Calculated properties

GeSi₂ [#141], +2.4% (001) biaxial strain, out-of-plane dimension fixed | HSEsol | theoretical band-gap energy: 0.8 eV
FeRu3Ga12 [Amm2], +3.6% biaxial strain in the (001) plane, other dimensions held | evGW0@r2SCAN | theoretical band-gap energy: 0.4 eV
Ba2CaWO6 [C2/m], -2% uniaxial strain along [001] | DD-r2SCANH | theoretical band-gap energy: 5.3 eV [experiment: unstrained Ba2CaWO6 (I4/m): band gap = 3.6 eV (powder, diffuse reflectance)]
AlCu [#191], uniaxial strain ε = -2.4% along [11̄00] | HSEsol | theoretical band-gap energy: 0.0 eV [experiment: unstrained AlCu (C2/m): band gap = 0 eV (metallic, no gap)]
Al₅P₂AsN₂ [#119], 1.5 GPa | vdW-DF3-opt1 | theoretical band-gap energy: 1.2 eV
Rb₄HCl₂Br [#10], uniaxial strain ε = -1% along [100] | DFT (PBEsol) | theoretical band-gap energy: 3.5 eV
ZrTiGeS₆ [#156] | evGW0@r2SCAN | theoretical band-gap energy: 1.1 eV
Al₂PSb [#160], (0001)-plane biaxial strain: -1.2% | r2SCAN meta-GGA | theoretical band-gap energy: 0.7 eV